First-principles data

Task: estimate the rev-vdW-DF2 result for 1T-PtSe2 in P-3m1, trigonal (remark: without LO-TO splitting).
Answer: highest phonon wavenumber at q = 0 (without LO–TO splitting) 221 cm^-1

Measurements on unstrained InCuSe2 (I-42d) find a highest zone-centre phonon of 212 cm⁻¹ (unpolarised far-infrared reflectivity).
Q: What does optB88-vdW give for InCuSe2 in P-4m2, tetragonal (+3% uniaxial strain along [001], other dimensions held) (remark: without LO-TO splitting)?
A: The highest phonon wavenumber at q = 0 (without LO–TO splitting) is 194 cm^-1.

Task: estimate the GGA-PBEsol result for Ca2TiSnO6 in Pmm2 (remark: without LO-TO splitting).
Answer: highest phonon wavenumber at q = 0 (without LO–TO splitting) 793 cm^-1

Q: What does PET-OMAD-S (machine-learned potential) give for Pt8Ge3Si5 in Pm (remark: without LO-TO splitting)?
A: The highest phonon wavenumber at q = 0 (without LO–TO splitting) is 390 cm^-1.

In the lab, Zr0.5Ti0.5O2 (zirconium titanate, Zr/Ti disordered, Pbcn) shows a highest zone-centre phonon of 790 cm⁻¹ (powder, Raman spectroscopy).
Q: What does GGA-PBEsol give for ordered Zr0.5Ti0.5O2 in P-4m2, tetragonal (remark: without LO-TO splitting)?
A: The highest phonon wavenumber at q = 0 (without LO–TO splitting) is 675 cm^-1.

Q: What does MEAM (force field) give for MgLi in P-6m2, hexagonal (+0.75% biaxial strain in the (10-10) plane) (remark: without LO-TO splitting)?
A: The highest phonon wavenumber at q = 0 (without LO–TO splitting) is 222 cm^-1.

Q: What does GGA-PBEsol give for LaAgW2O8 in C2/m (remark: without LO-TO splitting)?
A: The highest phonon wavenumber at q = 0 (without LO–TO splitting) is 918 cm^-1.

Task: estimate the optB88-vdW result for TaWAs2 in Pmm2 (-3.6% biaxial strain in the (100) plane) (remark: without LO-TO splitting).
Answer: highest phonon wavenumber at q = 0 (without LO–TO splitting) 280 cm^-1

Task: estimate the LDA result for InBNAs in P3m1 (remark: without LO-TO splitting).
Answer: highest phonon wavenumber at q = 0 (without LO–TO splitting) 927 cm^-1

Task: estimate the PET-OMat-S (machine-learned potential) result for ordered Sc0.75In0.25N in P-43m, cubic (remark: without LO-TO splitting).
Answer: highest phonon wavenumber at q = 0 (without LO–TO splitting) 600 cm^-1

Task: estimate the GGA-PBEsol result for In3GaAs3Bi in Amm2, orthorhombic (remark: without LO-TO splitting).
Answer: highest phonon wavenumber at q = 0 (without LO–TO splitting) 209 cm^-1

Task: estimate the GGA-PBEsol result for HfSi in Cmmm (remark: without LO-TO splitting).
Answer: highest phonon wavenumber at q = 0 (without LO–TO splitting) 318 cm^-1

When ZnO (P63mc) is measured, the highest zone-centre phonon is 551.7 cm⁻¹ (single crystal, 10 K, inelastic neutron scattering).
Q: What does GGA-PBE give for rock-salt ZnO in Fm-3m (remark: without LO-TO splitting)?
A: The highest phonon wavenumber at q = 0 (without LO–TO splitting) is 210 cm^-1.

Task: estimate the SevenNet-l3i5+D3(BJ) (machine-learned potential) result for Sn2BaCaO6 in P4/mmm, tetragonal (remark: without LO-TO splitting).
Answer: highest phonon wavenumber at q = 0 (without LO–TO splitting) 777 cm^-1

Q: What does PET-OMat-S (machine-learned potential) give for AlB2-type ZrB2 in P6/mmm (+3.6% uniaxial strain along [11-20], other dimensions held) (remark: without LO-TO splitting)?
A: The highest phonon wavenumber at q = 0 (without LO–TO splitting) is 728 cm^-1.

Q: What does GGA-PBEsol give for ordered Hf0.25Zr0.75O2 in I-42m, tetragonal (remark: without LO-TO splitting)?
A: The highest phonon wavenumber at q = 0 (without LO–TO splitting) is 694 cm^-1.

Task: estimate the PET-OMat-S (machine-learned potential) result for Ni2PtCoSi4 in Pm, monoclinic (remark: without LO-TO splitting).
Answer: highest phonon wavenumber at q = 0 (without LO–TO splitting) 436 cm^-1

Task: estimate the SevenNet-l3i5 (machine-learned potential) result for RuTiCa2O6 in I4/m, tetragonal (remark: without LO-TO splitting).
Answer: highest phonon wavenumber at q = 0 (without LO–TO splitting) 770 cm^-1

In experiments on unstrained MoNa2O4 (cubic spinel, Fd-3m), the highest zone-centre phonon is 888 cm⁻¹ (powder, 300 K, Raman spectroscopy).
Task: estimate the GGA-PBE result for MoNa2O4 in Fd-3m, cubic (+1.5% biaxial strain in the (111) plane, other dimensions held) (remark: without LO-TO splitting).
Answer: highest phonon wavenumber at q = 0 (without LO–TO splitting) 862 cm^-1

Q: What does SevenNet-0 (machine-learned potential) give for PdCo3 in P-6m2, hexagonal (remark: without LO-TO splitting)?
A: The highest phonon wavenumber at q = 0 (without LO–TO splitting) is 301 cm^-1.

Task: estimate the GGA-PBEsol result for cubic perovskite PbCsI3 (remark: without LO-TO splitting).
Answer: highest phonon wavenumber at q = 0 (without LO–TO splitting) 77 cm^-1

In the lab, unstrained BiSbTe3 (alloy, R-3m) shows a highest zone-centre phonon of 155.5 cm⁻¹ (Raman).
Task: estimate the vdW-DF-C09 result for BiSbTe3 in R3m, rhombohedral (-2.25% biaxial strain in the (0001) plane) (remark: without LO-TO splitting).
Answer: highest phonon wavenumber at q = 0 (without LO–TO splitting) 170 cm^-1

Task: estimate the PBE+D3(BJ) result for HfTiS4 in P2/m (+1.5% shear strain between [010] and [001]) (remark: without LO-TO splitting).
Answer: highest phonon wavenumber at q = 0 (without LO–TO splitting) 348 cm^-1

Task: estimate the GGA-PBEsol result for SnSi3O8 in C2/m (remark: without LO-TO splitting).
Answer: highest phonon wavenumber at q = 0 (without LO–TO splitting) 869 cm^-1

Task: estimate the r²SCAN result for TlCr2 in I4/mmm, tetragonal (+0.5% uniaxial strain along [001]) (remark: without LO-TO splitting).
Answer: highest phonon wavenumber at q = 0 (without LO–TO splitting) 342 cm^-1

Task: estimate the PBEsol+D3(BJ)-ATM result for ordered InP0.5Sb0.5 in P-4m2, tetragonal (on the lattice of In2PAs) (remark: without LO-TO splitting).
Answer: highest phonon wavenumber at q = 0 (without LO–TO splitting) 341 cm^-1

Q: What does SevenNet-l3i5 (machine-learned potential) give for ZnCd2MgO4 in P3m1, trigonal (remark: without LO-TO splitting)?
A: The highest phonon wavenumber at q = 0 (without LO–TO splitting) is 563 cm^-1.

Task: estimate the PET-OMat-S (machine-learned potential) result for FeWB8 in C2/m, monoclinic (remark: without LO-TO splitting).
Answer: highest phonon wavenumber at q = 0 (without LO–TO splitting) 887 cm^-1

Experiment gives Sn (beta-Sn, body-centred tetragonal, I41/amd) a highest zone-centre phonon of 125.1 cm⁻¹ (300 K, Raman scattering).
Task: estimate the GGA-PBEsol result for Sn in P6_3/mmc, hexagonal (remark: without LO-TO splitting).
Answer: highest phonon wavenumber at q = 0 (without LO–TO splitting) 188 cm^-1

Measurements on ZnSe (zinc blende, F-43m) find a highest zone-centre phonon of 205 cm⁻¹ (powder, 300 K, Raman scattering).
Task: estimate the GGA-PBEsol result for wurtzite ZnSe (remark: without LO-TO splitting).
Answer: highest phonon wavenumber at q = 0 (without LO–TO splitting) 215 cm^-1

Q: What does SevenNet-0 (machine-learned potential) give for InBP2 in P-4m2, tetragonal (+3% biaxial strain in the (001) plane, other dimensions held) (remark: without LO-TO splitting)?
A: The highest phonon wavenumber at q = 0 (without LO–TO splitting) is 612 cm^-1.

Task: estimate the GGA-PBEsol result for ilmenite-type LiAsO3 in R-3, rhombohedral (-0.8% biaxial strain in the (0001) plane) (remark: without LO-TO splitting).
Answer: highest phonon wavenumber at q = 0 (without LO–TO splitting) 721 cm^-1